| crystal | symmetry | theory | volume per atom [Å³ per atom] | experiment |
|---|---|---|---|---|
| rhombohedral Li$_{3}$In$_{2}$ | R$\bar{3}$m, #166 | r2SCAN | 18.9 | volume = 19.18 Å³/atom (diffraction) |
| orthorhombic NbNi$_{2}$Ir | Pmmn, #59 | r2SCAN | 13.1 | - |